Calculated properties

ordered Ge₀.₇₅Si₀.₂₅ (P4̄m2), +3% shear deformation between [100] and [001] by GFN1-xTB (tight binding) → energy relative to the unstrained cell 2.933 meV/atom, shear stress 1.321 GPa
calcium magnesium metasilicate diopside by r2SCAN → density 3.272 g/cm³, mean distance to the nearest neighbour 1.729 Å, lattice constant a 9.759 Å, lattice constant b 8.907 Å, lattice constant c 5.260 Å, β of the conventional cell 106.0 ° [measured: density = 3.3 g/cm³ (diopside, approximate value), a = 9.743, b = 8.923, c = 5.251 Å (on the paper's own axes)]
Li2MgSb2O7 (I4/mmm), at 3 GPa by PBE → lattice constant a 3.906 Å, lattice constant c 18.08 Å, density 4.740 g/cm³, mean distance to the nearest neighbour 2.022 Å, shortest distance from O to its first shell of neighbours 1.931 Å, longest distance from O to its first shell of neighbours 2.050 Å
HfSF₂ (P4/mmm) by r2SCAN → lattice constant a 4.133 Å, lattice constant c 4.836 Å, density 4.995 g/cm³, mean distance to the nearest neighbour 2.155 Å